Computed values

1. NaPd$_3$Hg$_4$Tl [P6/mmm], (10$\bar{1}$3) face: r2SCAN surface energy σ 0.63 J/m2
2. NaTmZnS3 [R3m], temperature: 300: r²SCAN+rVV10 maximum directional lattice thermal conductivity at 300 K from the Boltzmann transport equation with r2SCAN 5.97 W/m·K, directionally averaged lattice thermal conductivity κ$_l$ at 300 K for a monoisotopic composition (Peierls–Boltzmann equation, r2SCAN) 4.72 W/m·K, Γ$_{4ph}$/Γ$_{total}$ of heat-carrying phonons at 300 K (r2SCAN, BTE) 7.3 %, mean free path above which phonons carry half of the heat at 300 K (Boltzmann transport, r²SCAN) 28.9 nm, κ$_{ph}$,a (300 K, r2SCAN BTE) 5.97 W/m·K, b-axis lattice thermal conductivity at 300 K from the Boltzmann transport equation with r2SCAN 5.97 W/m·K
3. Pa4Ru7As6 [Im-3m]: Meep, on r²SCAN WGP extinction ratio at 365 nm 38.9 dB, 365 nm transmittance as a wire-grid polarizer 64 %
4. Sc3Ni2AuSiSb2 [P3m1]: r2SCAN E$_f$ -0.90 eV per atom
5. Ag$_4$WO$_5$ [I$\bar{4}$], (100) face: r²SCAN+U ionization potential 5.10 eV
6. hexagonal dilithium peroxide: r²SCAN+rVV10 volume per atom 7.9 A^3/atom; vs expt.: volume 8.47 Å³/atom (diffraction)
7. MgTaN$_2$ [P6$_3$/mmc]: r2SCAN modulus of rigidity 168 GPa, Young's modulus 408 GPa
8. ZrCoAs [F$\bar{4}$3m], carriers: holes: a thermal average over PBEsol's bands (fitted to HSE06's, with spin-orbit coupling) hole conductivity effective mass (HSE06 bands) 1.242 m_0
9. ZnAl$_4$Ti$_3$N$_8$ [P$\bar{3}$m1]: a learned potential, on a structure that the potential relaxed and DFT didn't MLIP-relaxed volume (no DFT relaxation) 10.44 A^3/atom, ΔE$_f$ with both energy and relaxation from an ML potential instead of DFT -1.394 eV per atom, ML-potential decomposition energy (negative if stable, structure relaxed by the potential and not by DFT) 99 meV per atom
10. Lu$_5$YN$_4$ [P$\bar{3}$m1]: r2SCAN (remark: the magnetic order is undecided) maximum local magnetic moment 0.42 μB, magnetization 0.07 T, spin polarization ratio at the Fermi energy (absolute value) 10 %, E(lowest non-FM order) − E(FM) 1 meV per magnetic atom
11. NaGaSe$_2$ [I$\bar{4}$2d]: r²SCANh magnetic moment 0.00 μB/atom
12. CaPb$_2$SnTe$_4$ [R$\bar{3}$m]: HSE06 E$_f$ -0.75 eV per atom
13. LiMgGeSi2N5 [P21]: DD-r²SCANH with spin-orbit coupling theoretical E$_g$ 5.87 eV
14. OsW$_2$Te$_4$ [P1]: r²SCAN's bands fitted to HSE06's (with spin-orbit coupling) bandgap of the input band structure (HSE06 with SOC) 0.48 eV
15. SbAsTe$_2$Se [R3m]: r²SCAN+rVV10 bulk elastic modulus 33 GPa
16. Tb$_3$PSe$_2$ [Immm]: r2SCAN minimum ħω_p over polarizations 3.69 eV, ratio of the second-largest to the largest principal plasma energy 0.91, solar absorptance of a flat surface 48 %, daylight transmittance at a film thickness of 200 nm 4 %, quasi-static Q$_{LSPR}$ (−ε$_1$/ε$_2$) at 555 nm 0.00, reflectance R at λ = 555 nm 10 %
17. Li$_2$AgTaTe$_4$ [P$\bar{4}$2m]: HSE06 largest eigenvalue of the κ$_l$ tensor at 300 K (HSE06 + BTE) 3.49 W/m·K
18. Be$_7$SiN$_6$ [P$\bar{4}$m2]: r2SCAN modulus of rigidity 180 GPa, Young's modulus 423 GPa
19. Mg$_{16}$Ni$_{21}$O$_{40}$ [C2/m]: r²SCAN+U magnetic moment 0.10 μB/atom
20. Hg$_2$SiSe$_4$ [I$\bar{4}$]: r²SCAN+rVV10 bulk elastic modulus 40 GPa
21. Nb$_4$Sn [Cmmm]: linear response in r²SCAN electron-phonon coupling parameter λ$_{el}$-ph 1.22
22. LiSr$_2$La$_3$Al$_2$Ta$_2$O$_{15}$ [R$\bar{3}$c]: MPB, on r²SCAN with the gap of HSE06 minimum wavelength for anomalous GVD in a waveguide 558 nm
23. silver vanadium trioxide [Pm]: r²SCAN+U density 5.56 g/cm³, formation energy ΔE$_{cp}$ relative to the most competing phases 70 meV per atom; vs expt.: AgVO3 (orthorhombic): density 5200 kg/m³, or 5.2 g/cm³
24. copper(I) orthovanadate [I$\bar{4}$2m]: r²SCAN+U with independent particles and r²SCAN+U's gap, where absorption reaches 1 per μm (remark: by direct transitions alone, 0.64 eV above the indirect gap) photon energy at α = 1 × 10⁴ cm⁻¹ 1.05 eV